Calculated properties

HSE06 hybrid DFT predicts that CsNiBr₃ (space group #194) has an a-axis length of 7.667 Å, a c of 6.339 Å, a ρ_calc of 4.439 g/cm3, an avg. NN distance r_NN of 2.825 Å and a minimum interatomic distance of 2.571 Å. In experiments on CsNiBr3 (P63/mmc), a = 7.49 Å (hexagonal, doubled cell with c = 12.48 A).
DFT-LDA predicts that SrMgPdSi₂ (space group #119) has a density of electronic states g(E) within roughly 0.2 eV on either side of the Fermi level of 0.317 states/eV per atom.
rev-vdW-DF2 gives Pt₉ZnSn₂ (space group #123) a density of electronic states g(E) within roughly 0.4 eV on either side of the Fermi level of 0.538 states/eV per atom.
SOGGA predicts that RbMgAgTe₂ (space group #119) has an average volume per atom of 30.3 Å^3/atom.
PBEsol+DMFT predicts that a (110)-oriented Heusler MnRh₂Al surface (d_slab = 4.2 Å) has a largest local d moment surviving at long times in the paramagnet of 4.051 μ_B and a maximum equal-time d-shell moment of 4.141 μ_B.
SCAN+rVV10 gives the neutral point defect V(C) (site 1 of 4) in MoSi₃C₄ (space group #1) (32-atom simulation cell) (remark: doubtful: the cells may differ in a second way, such as a distortion that only some of them made, so their differences needn't come from the stated change) a density of electronic states g(E) within roughly 0.4 eV on either side of the Fermi level of 0.174 states/eV per atom.
HSE06 hybrid DFT gives a (10-10)-oriented YZrP₂ surface (space group #166) (d_slab = 7.7 Å) a density of electronic states g(E) within roughly 0.2 eV on either side of the Fermi level of 0.518 states/eV per atom.
AM05 predicts that the point defect Ta(Th) in ThNF (space group #166) (substituted fraction x = 1/8) has a computed largest spacing between adjacent energy levels near the Fermi level of 2.125 eV and a computed HOMO-LUMO energy gap ΔE_HL of 0.277 eV. Experimentally, undoped ThNF (R-3m) has a band gap of 3.0 eV (approximate experimental value).
WC predicts that the point defect Au(Co) in LaCo (space group #166) (substituted fraction x = 1/14) (remark: doubtful: it includes the strain energy of another functional's geometry) has a substitutional energy of -0.46 eV.
DFT (PBEsol) predicts that ordered Ta₁.₅Nb₀.₅Mo (space group #123) has a lowest zone-center optical phonon frequency (negative if imaginary) of 60.21 cm-1.
r2SCAN+D3(BJ)-ATM gives the neutral point defect Alᵢ in Ga₆AlAs₄Sb₃ (space group #1) (28 atoms per supercell, pure elements as reference) (remark: doubtful) a defect formation enthalpy ΔH_f of 3.08 eV.
vdW-DF2 predicts that the neutral point defect V(Si) (site 7 of 9) in ordered Ge₀.₄₃₇₅Si₀.₅₆₂₅ (space group #8) (48-atom simulation cell) has a computed HOMO-LUMO energy gap ΔE_HL of 0.000 eV.
DFT (PBEsol) predicts that RuIrCuAl (space group #99) has a ΔE_f of -0.17 eV/atom.
rMS-RPBEl predicts that In substituting for Al in YPt4Ga2Al (space group R-3m) (1 in 4) (remark: doubtful: it includes the strain energy of another functional's geometry) has a substitutional energy of 2.19 eV.
DFT (PBEsol) predicts that the neutral point defect Cuᵢ in ordered In₀.₈Al₀.₂P₀.₂Sb₀.₈ (space group #8) (30 atoms per supercell, pure elements as reference) (remark: doubtful) has a defect formation enthalpy ΔH_f of 1.35 eV.
HSE06 hybrid DFT predicts that Zr2V3Ir (space group R-3m) has a bulk modulus of 199 GPa.
HISS gives a (100)-oriented Ag₂S surface (space group #19) (d_slab = 8.8 Å) a computed band gap of 2.66 eV. When bulk Ag2S (P21/c) is measured, the band gap is 1.0 eV (300 K).
TPSS predicts that the neutral point defect V(Sb) (site 5 of 5) in Ga₄Al₂AsSb₅ (space group #1) (36 atoms per supercell, pure elements as reference) (remark: doubtful: it includes the strain energy of another functional's geometry) has a defect formation enthalpy ΔH_f of 2.57 eV.
PET-OMat-S (machine-learned potential) gives Nb₄VRu (space group #123) an average volume per atom of 16.8 Å^3/atom.
PET-OMat-S (machine-learned potential) gives a (101)-oriented Hf₅NbFe₄ surface (space group #123) (d_slab = 6.1 Å) a surface energy γ of 2.29 J m⁻².
DFT (PBEsol) gives W substituting for Mg in akimotoite (MgSiO3) (space group R-3) (1 in 14) a net spin magnetisation per cell of 2 μ_B.
DFT (PBEsol) gives a (100)-oriented Nb₈W₂Mo surface (space group #12) (d_slab = 11.5 Å) an avg. NN distance r_NN of 2.670 Å, a slab thickness d between the centres of the outermost atoms of 10.48 Å and a minimum interatomic distance of 2.544 Å.
r2SCAN meta-GGA gives the point defect Ni(Sn) in IrSn₂ (space group #225) (substituted fraction x = 1/16) a density of electronic states g(E) within roughly 0.4 eV on either side of the Fermi level of 0.476 states/eV per atom.
mBEEF gives Ba₃Mg₃In₂Ga (space group #189) a density of electronic states g(E) within roughly 0.4 eV on either side of the Fermi level of 0.853 states/eV per atom.